DFT results

| crystal | space group | experiment | method | result |
|---|---|---|---|---|
| BaSrTe2 | P4/mmm | - | r2SCAN meta-GGA | elastic constant C33 77.24 GPa; elastic constant C44 13.72 GPa; Poisson's ratio (Hill average) 0.248; longitudinal speed of sound in a polycrystal 3.485 km/s; transverse speed of sound in a polycrystal 2.018 km/s; elastic Debye temperature 193.3 K |
| tetragonal LaVO4 | I41/amd | - | r2SCAN meta-GGA | elastic constant C33 293.2 GPa; elastic constant C44 37.01 GPa; Poisson's ratio (Hill average) 0.361; longitudinal speed of sound in a polycrystal 5.942 km/s; transverse speed of sound in a polycrystal 2.771 km/s; elastic Debye temperature 375.1 K |
| MgSc2Rh | P4/mmm | - | r2SCAN meta-GGA | elastic constant C33 67.97 GPa; elastic constant C44 53.57 GPa; Poisson's ratio (Hill average) 0.317; longitudinal speed of sound in a polycrystal 4.966 km/s; transverse speed of sound in a polycrystal 2.573 km/s; elastic Debye temperature 315.6 K |
| scheelite-type calcium tungsten oxide | - | C33 = 128 GPa (single crystal, 293 K), C44 = 35.6 GPa (4.2 K, ultrasound velocities), Poisson's ratio = 0.31 (tetragonal, 293 K, Hill average of measured adiabatic single-crystal elastic constants), longitudinal speed of sound = 4.697 km/s (tetragonal, 293 K, Hill average of measured adiabatic single-crystal elastic constants), transverse speed of sound = 2.466 km/s (tetragonal, 293 K, Hill average of single-crystal elastic constants), Debye temperature = 349.5 K (tetragonal, 293 K, from elastic constants, Hill average of single-crystal elastic constants) | DFT (PBEsol) | elastic constant C33 128.8 GPa; elastic constant C44 28.09 GPa; Poisson's ratio (Hill average) 0.344; longitudinal speed of sound in a polycrystal 4.384 km/s; transverse speed of sound in a polycrystal 2.138 km/s; elastic Debye temperature 305.4 K |
| KBiZr2O6 | R3 | - | HSE06 hybrid DFT | elastic constant C33 155.1 GPa; elastic constant C44 61.30 GPa; Poisson's ratio (Hill average) 0.209; longitudinal speed of sound in a polycrystal 5.432 km/s; transverse speed of sound in a polycrystal 3.295 km/s; elastic Debye temperature 446.0 K |
| B2AsSb | R3m | - | r2SCAN meta-GGA | elastic constant C33 294.9 GPa; elastic constant C44 97.97 GPa; Poisson's ratio (Hill average) 0.152; Vickers hardness (empirical estimate) 16.16 GPa; longitudinal speed of sound in a polycrystal 6.766 km/s; transverse speed of sound in a polycrystal 4.332 km/s |
| SiSb | R3m | - | r²SCAN+rVV10 | elastic constant C33 24.99 GPa; elastic constant C44 11.71 GPa; Poisson's ratio (Hill average) 0.212 |
| Ni5Li2Sn | I4/mmm | - | DFT (PBEsol) | elastic constant C33 137.0 GPa; elastic constant C44 90.97 GPa; Poisson's ratio (Hill average) 0.354; longitudinal speed of sound in a polycrystal 4.653 km/s; transverse speed of sound in a polycrystal 2.213 km/s; elastic Debye temperature 328.2 K |